{"compound": "barium yttrium aluminum oxide Ba6Y2Al4O15", "space_group": "C2", "method": "r²SCAN", "E_form [eV atom⁻¹]": -3.3}
{"compound": "cobalt iron selenide CoFeSe3", "space_group": "Pca2_1", "method": "r2SCAN+rVV10", "remark": "the magnetic order is undecided", "magnetic moment [μ_B/atom]": 0.2}
{"compound": "strontium yttrium nickel oxide SrY2NiO5", "space_group": "Cmcm", "method": "r2SCAN+U", "remark": "the magnetic order is undecided", "magnetic moment [μ_B/atom]": 0.0}
{"compound": "Cu3Ge2Sb5", "space_group": "P3", "method": "r2SCAN+rVV10", "magnetic moment [μ_B/atom]": 0.0}
{"compound": "copper iron gallium oxide Cu3FeGa4O9", "space_group": "P-6m2", "method": "r2SCAN+U", "average volume per atom [Å³/atom]": 11}
{"compound": "o-P2O5", "experimental value": "P2O5 (amorphous): optical gap 8.6 eV (UV absorption edge)", "method": "HSE06", "calculated band gap [eV]": 7.6}
{"compound": "chromium niobium tungsten oxide Cr3Nb2WO12", "space_group": "I4_1md", "method": "r2SCAN+U", "maximum magnetic moment on an individual atom [μ_B]": 2.46, "saturation magnetization [T]": 0.60, "magnetic energy difference ΔE = E_other − E_FM (lowest-energy other order) [meV per magnetic atom]": 5}
{"compound": "chromium ruthenium sulfide Cr2RuS5", "space_group": "C2/c", "method": "r2SCAN+rVV10", "E_form [eV atom⁻¹]": -0.8}
{"compound": "LaCuO3", "space_group": "Pm-3m", "method": "HSE06", "magnetic moment [μ_B/atom]": 0.0}
{"compound": "platinum iridium oxide PtIr2O6", "space_group": "P2_1/c", "method": "r²SCAN", "E_form [eV atom⁻¹]": -0.8}
{"compound": "ZnS2", "space_group": "P63/mmc", "experimental value": "ZnS2 (Pa-3): band gap 2.7 eV", "method": "HSE06", "calculated band gap [eV]": 1.1}
{"compound": "magnesium beryllium telluride MgBeTe2", "space_group": "R3m", "method": "r2SCAN+rVV10", "calculated band gap [eV]": 2.4}
{"compound": "La6Co5GeC5", "space_group": "Pmmm", "method": "r²SCAN", "bulk modulus K [GPa]": 104}
{"compound": "LaCuSiTe4", "space_group": "Cc", "method": "HSE06+D3", "E_form [eV atom⁻¹]": -0.7}
{"compound": "indium boride InB", "space_group": "P-3m1", "method": "r²SCAN", "average volume per atom [Å³/atom]": 18}
{"compound": "Mo3MnC2", "space_group": "Pc", "method": "r²SCAN", "shear modulus μ [GPa]": 126, "Young's modulus [GPa]": 325}
{"compound": "tungsten iridium silicide WIr3Si4", "space_group": "Pmc2_1", "method": "r²SCAN", "magnetic moment [μ_B/atom]": 0.0}
{"compound": "CuSiO3", "space_group": "Pbcm", "experimental value": "CuSiO3 (dehydrated dioptase, R-3): band gap 3.52 eV (powder, 300 K, UV-VIS reflectance)", "method": "r2SCAN+U", "calculated band gap [eV]": 2.3}
{"compound": "Zn3BN3", "space_group": "P6_3/m", "method": "r²SCAN", "mass density [g/cm3]": 4.94, "formation energy with respect to competing phases [meV per atom]": 48, "crystal binding energy relative to isolated atoms [eV atom⁻¹]": 3.93}
{"compound": "Mg2SiO3(OH)2", "space_group": "P31m", "method": "r2SCAN+rVV10", "average volume per atom [Å³/atom]": 10}
{"compound": "Zr2GeO2", "space_group": "P-3m1", "method": "r²SCAN", "mass density [g/cm3]": 6.41, "formation energy with respect to competing phases [meV per atom]": 225, "crystal binding energy relative to isolated atoms [eV atom⁻¹]": 6.56, "N(E_F) [per eV per atom]": 0.19}
{"compound": "manganese telluride MnTe2", "space_group": "P-3m1", "method": "r2SCAN+rVV10", "magnetic moment [μ_B/atom]": 1.0}
{"compound": "La2ScNiPt2C4", "space_group": "P2_1/c", "method": "r²SCAN", "average volume per atom [Å³/atom]": 16}
{"compound": "CoS2", "space_group": "Pa-3", "experimental value": "density 4.8 g/cm³ (cattierite)", "method": "r²SCAN", "mass density [g/cm3]": 4.84, "formation energy with respect to competing phases [meV per atom]": -29, "crystal binding energy relative to isolated atoms [eV atom⁻¹]": 4.01, "N(E_F) [per eV per atom]": 0.32}